Within SevenNet-0 (machine-learned potential), MgCrCo2B4 (Pmmm) is found to have an atomic volume of 8.8 Å^3/atom.
Within BEEF-vdW, Pb6CdSnSe8 (P2/m) (-0.5% uniaxial strain along [100]) is found to have an atomic volume of 29.8 Å^3/atom.
Mg2PN3 (Cmc2_1) (+1.2% biaxial strain in the (100) plane) was studied in r2SCAN, where its atomic volume equals 10.9 Å^3/atom. As measured, unstrained Mg2PN3 (Cmc21) has a volume of 10.87 Å³/atom (diffraction).
Within r2SCAN, ScSiNO2 (Imma) is found to have an atomic volume of 8.9 Å^3/atom.
Within PET-OMAD-S (machine-learned potential), KAsSn2O6 (Amm2) (at 6 GPa) is found to have an atomic volume of 12.9 Å^3/atom.
Within HSE06, LaPt4Ag (F-43m) is found to have an atomic volume of 18.5 Å^3/atom.
In2AlP3 (C2/m) (+0.75% biaxial strain in the (001) plane) was studied in WC, where its atomic volume equals 19.5 Å^3/atom.
Within PET-MAD-S 1.6+D3(BJ) (machine-learned potential), Ar (R-3m) (at 2 GPa) is found to have an atomic volume of 28.8 Å^3/atom.
MgIn2HfO6 (R-3) was studied in HSE06, where its atomic volume equals 12.4 Å^3/atom.
CrPd9Ag2 (P4/mmm) (spins alternating (110) planes) was studied in PBEsol, where its atomic volume equals 14.7 Å^3/atom.
Within PBEsol, LuPd5Ge2 (Immm) is found to have an atomic volume of 16.4 Å^3/atom.
Within r2SCAN, half-Heusler ErNiSb (F-43m) is found to have an atomic volume of 20.6 Å^3/atom. In experiments on ErNiSb (F-43m), the volume is 20.55 Å³/atom (diffraction).
Within r2SCAN, FeCo7 (Cmmm) is found to have an atomic volume of 10.9 Å^3/atom.
Within PET-OMat-S (machine-learned potential), CaAg6Ge2 (P4/mmm) (+1% biaxial strain in the (001) plane) is found to have an atomic volume of 19.8 Å^3/atom.
Within HSE06+D3(BJ), C4H6Cl10Si4 (P-1) is found to have an atomic volume of 18.5 Å^3/atom. In experiments on it, the volume is 18.94 Å³/atom (293 K, diffraction).
Within SOGGA, ordered Cd0.4Zn0.6Se0.6Te0.4 (R3m) is found to have an atomic volume of 26.6 Å^3/atom.
ordered SnS0.4Se0.2Te0.4 (R-3m) was studied in SevenNet-0 (machine-learned potential), where its atomic volume equals 28.4 Å^3/atom.
Within rMS-RPBEl, CuGa2Te4 (I-42m) (started as I-42m) is found to have an atomic volume of 29.8 Å^3/atom.
ordered CdBe2Se1.5Te1.5 (P3m1) was studied in PBEsol, where its atomic volume equals 23.1 Å^3/atom.
Within PBEsol, Hf2NbFe4Ge4 (Immm) (spins ferromagnetic) is found to have an atomic volume of 14.4 Å^3/atom.
Lu2MoO6 (I-42m) was studied in PBEsol, where its atomic volume equals 13.4 Å^3/atom.
Within r2SCAN+D3(BJ), LaCu3O4 (Pm-3n) is found to have an atomic volume of 11.7 Å^3/atom.
Mg2GeO4 (I-42d) (+1.5% biaxial strain in the (001) plane) was studied in r2SCAN, where its atomic volume equals 12.2 Å^3/atom. In experiments on unstrained Mg2GeO4 (Fd-3m), the volume is 10.01 Å³/atom (diffraction).
Within r2SCAN, Au5Cu (P-62m) is found to have an atomic volume of 16.7 Å^3/atom.